When VSn2S2Se4 in C2/m is calculated with PBE+D3(BJ), the volume is 22 Å³ per atom. When Ga3As2N in Cmc2_1 is calculated with PET-OMat-S (machine-learned potential), the volume is 19 Å³ per atom. When 4H-SnS2 in P63mc is calculated with PBE+D3(BJ), the volume is 22 Å³ per atom. When ordered Hf0.25Ti0.75 in Imm2 is calculated with DFT-PBEsol, the volume is 18 Å³ per atom. In the lab, AgAlSe2 (I-42d) shows a volume of 23.83 Å³/atom (diffraction). When chalcopyrite AgAlSe2 in I-42d is calculated with DFT (LDA), the volume is 23 Å³ per atom. Experimentally, Ba (Im-3m) has a volume of 62.50 Å³/atom (5 K, diffraction). We ran DFT (LDA) on Ba (elemental barium) in Fm-3m and found that its volume is 54 Å³ per atom. We ran SevenNet-0 (machine-learned potential) on Re2N in P6_3/mmc and found that its volume is 12 Å³ per atom. When Bi4SeS3I4 in Pm is calculated with DFT-r2SCAN, the volume is 33 Å³ per atom. When Ti2NiCoO6 in R3 is calculated with rigid-ion Morse (force field), the volume is 10 Å³ per atom. We ran MACE-MPA-0 (machine-learned potential) on scheelite strontium tungsten oxide and found that its volume is 15 Å³ per atom. When CuSr2O4 in I4/mmm is calculated with DFT-r2SCAN, the volume is 13 Å³ per atom. We ran PET-OMat-S (machine-learned potential) on HgSc3NaSb2As2 in Cmm2 and found that its volume is 31 Å³ per atom. We ran MACE-MPA-0 (machine-learned potential) on Ga2InAs3 in P3m1 and found that its volume is 26 Å³ per atom. When ordered In0.25Ga0.25Al0.5P in Cm is calculated with PET-MAD-S 1.6 (machine-learned potential), the volume is 22 Å³ per atom. When La2LuAlO6 in C2/m is calculated with DFT-PBEsol, the volume is 13 Å³ per atom. When GeBiSbTe4 in R3m is calculated with r2SCAN+rVV10, the volume is 32 Å³ per atom. When Si2CGe in P3m1 is calculated with DFT-PBE, the volume is 15 Å³ per atom. We ran DFT-PBE on ordered CdTe0.25Se0.75 in P-43m and found that its volume is 31 Å³ per atom. When AlBN2 in Amm2 is calculated with r2SCAN+rVV10, the volume is 11 Å³ per atom. When In2O3 (R-3c) is measured, the volume is 12.61 Å³/atom (diffraction). When corundum-type In2O3 in R-3c is calculated with PBEsol+D3, the volume is 13 Å³ per atom. We ran PET-OMat-S+D3(BJ) (machine-learned potential) on ordered In0.5Ga0.5P in P3m1 and found that its volume is 23 Å³ per atom. When ordered In0.25Al0.25Ga0.5P0.25As0.75 in Pm is calculated with DFT-r2SCAN, the volume is 23 Å³ per atom. When ε-copper(I) antimonide is calculated with MACE-MPA-0 (machine-learned potential), the volume is 15 Å³ per atom. As measured, PbSe (Fm-3m) has a volume of 28.45 Å³/atom (120 K, diffraction). When rock-salt lead monoselenide is calculated with SevenNet-l3i5 (machine-learned potential), the volume is 30 Å³ per atom.